We ran DFT-PBEsol on Ge5SiN8 (I-4) (-0.5% biaxial strain in the (001) plane) and found that its strain normal to the (001) plane is 0.567 %. When ZnSiN2 (P-6m2) is calculated with optB86b-vdW, the volume is 11.7 Å³ per atom. We ran DFT-r2SCAN on NbO20Ta3V4 (Pm) and found that its calculated gap between filled and empty bands at the mesh's k-points, which can be wider than the band gap (0 if under 0.1 eV) is 2.29 eV. We ran DFT (LDA) on TeZn (P63mc) (-1% uniaxial strain along [0001]) and found that its volume is 27.8 Å³ per atom. When unstrained TeZn (F-43m) is measured, the volume is 28.08 Å³/atom (diffraction). When SnGeSe4 (P-3m1) (+2.4% uniaxial strain along [0001], other dimensions held) is calculated with rev-vdW-DF2, the density of states within about 0.2 eV of the Fermi level is 0.311 states/eV per atom, the energy relative to the unstrained cell is 1.121 meV/atom and the uniaxial stress, positive in tension is 0.544 GPa. We ran DFT-PBE on C4ErMn4 (P42/nmc) and found that its volume is 9.2 Å³ per atom. We ran PET-OMat-S+D3(BJ) (machine-learned potential) on ordered GaSe0.25S0.75 (P3m1) (+1% biaxial strain in the (0001) plane) and found that its lowest optical phonon at the zone centre (negative if imaginary) is 21.24 cm⁻¹. We ran Stillinger-Weber (force field) on ordered ZnS0.5Se0.5 (P-4m2) and found that its bulk modulus is 78 GPa. We ran SCAN on Al2In4P5Sb (Pm) and found that its mean electron effective mass is 0.12 electron masses. We ran DFT-r2SCAN on BaMn2Nb2O9 (Cmc21) and found that its largest spin moment on one atom is 3.810 μB. We ran DFT-PBEsol on Mg6S4SeTe (P3m1) and found that its volume is 24.7 Å³ per atom. When C6Ta5 (P63/mcm) (on the lattice of Ta5N6) is calculated with DFT-PBE (remark: doubtful: the average over energy may be far from the value at the Fermi level itself, and can even change the other way), the density of states within about 0.4 eV of the Fermi level is 0.350 states/eV per atom. We ran optB88-vdW on a sheet of HfS2Se2Zr (+1% biaxial strain in its plane) (remark: doubtful) and found that its electron affinity is 5.33 eV. When a sheet of Mo2SSe3 (+1.5% biaxial strain in its plane) is calculated with PBE0@PBE (remark: doubtful), the ionization potential is 6.21 eV. We ran DFT-PBEsol on MoP (P-6m2) and found that its lattice constant a is 3.208 Å, its lattice constant c is 3.171 Å, its density is 7.458 g/cm³, its mean distance to the nearest neighbour is 2.438 Å, its shortest distance from P to its first shell of neighbours is 2.438 Å and its longest distance from P to its first shell of neighbours is 2.438 Å. In experiments on it, a = 3.23 Å (hP2) and the density is 7.34 g/cm³. When cubic Br3CsSn (+2% uniaxial strain along [110], other dimensions held) is calculated with DFT-PBE, the calculated smallest direct gap is 0.727 eV. When BiK3O3 (P213) (-2.25% biaxial strain in the (111) plane, other dimensions held) is calculated with DFT-PBEsol, the energy relative to the unstrained cell is 3.635 meV/atom and the mean in-plane stress, positive in tension is -1.176 GPa. We ran PET-MAD-S 1.6 (machine-learned potential) on rock salt NTa (remark: without LO-TO splitting) and found that its highest zone-center phonon frequency is 401 cm⁻¹. When ordered Cd0.5Zn0.5S (Cm) is calculated with DFT-PBEsol, the calculated smallest direct gap is 1.437 eV. When O4SiZr (Cmmm) is calculated with DFT-PBE (remark: without LO-TO splitting), the highest zone-center phonon frequency is 813 cm⁻¹. In the lab, O4SiZr (zircon, tetragonal, I41/amd) shows a highest zone-centre phonon of 1008 cm⁻¹ (Raman spectroscopy). We ran MACE-MPA-0 (machine-learned potential) on LaPt2Ti (Fm-3m) (remark: not the ground state) and found that its lowest optical phonon at the zone centre (negative if imaginary) is -32.69 cm⁻¹. When Cd2HgO3 (Cm) is calculated with SevenNet-l3i5 (machine-learned potential) (remark: without LO-TO splitting), the highest zone-center phonon frequency is 427 cm⁻¹. We ran DFT-PBE on ordered Si0.5Ge0.5 (I-4m2) and found that its density is 4.846 g/cm³, its mean distance to the nearest neighbour is 2.599 Å, its lattice constant a is 5.013 Å, its lattice constant c is 2.747 Å and its mean distance from the Ge site to its 6 nearest neighbours is 2.648 Å. When HfSSe3Sn (P3m1) (+2% biaxial strain in the (0001) plane) is calculated with PBE+D3(BJ), the mean electron effective mass is 0.41 electron masses. We ran DFT-PBEsol on ThCr2Si2-type As2BaRu2 (-1.5% biaxial strain in the (001) plane) and found that its density of states within about 0.2 eV of the Fermi level is 0.409 states/eV per atom. When a sheet of GaTe (+2% biaxial strain in its plane) is calculated with DFT (LDA), the ionization potential is 5.40 eV. We ran HSE06@PBE on rock salt BrLi (Fm-3m) (+1.8% shear strain between [001] and [110]) and found that its calculated smallest direct gap is 5.958 eV. In experiments on unstrained BrLi (Fm-3m), the band gap is 7.9 eV. When Fe3Ge (Pm-3m) is calculated with DFT-PBEsol, the lowest optical phonon at the zone centre (negative if imaginary) is 174.7 cm⁻¹. When a sheet of Sb2SeTe2 (+0.5% biaxial strain in its plane) is calculated with DFT-PBE (remark: doubtful), the electron affinity is 4.85 eV. We ran SevenNet-0 (machine-learned potential) on Pb3PtSe2Te2 (Pm) and found that its volume is 30.8 Å³ per atom. When ordered Ga0.5Al0.5As (P3m1) (-2.4% biaxial strain in the (0001) plane, other dimensions held) is calculated with GFN1-xTB (tight binding), the lowest optical phonon at the zone centre (negative if imaginary) is 35.71 cm⁻¹. We ran PBE+D3(BJ) on GaAl2PAs2 (I-4m2) (+2% biaxial strain in the (001) plane) and found that its lowest optical phonon at the zone centre (negative if imaginary) is 80.78 cm⁻¹.